Calculated properties

Task: estimate the DFT (PBEsol) result for Cs<sub>2</sub>P<sub>2</sub>Pt (Cmcm) (remark: doubtful).
Answer: hole effective mass (harmonic mean over directions) 0.503 m0

Task: estimate the SCAN+rVV10 result for BrCl<sub>5</sub>MnTl<sub>2</sub> (I4mm).
Answer: net magnetization 0.33 μB/atom

Q: What does hybrid DFT (HSE06) give for ordered Hf<sub>0.5</sub>Zr<sub>0.5</sub>O<sub>2</sub> (P-4m2) (at 5 GPa)?
A: The calculated electronic band gap is 5.68 eV.

Task: estimate the hybrid DFT (HSE06) result for InS (Pnnm) (+1.6% biaxial strain in the (001) plane, other dimensions held) (remark: doubtful: the result may owe much to the strain of another method's geometry).
Answer: calculated electronic band gap 2.23 eV
In experiments on unstrained InS (Pnnm), the band gap is 1.9 eV (single crystal, 300 K, optical measurements).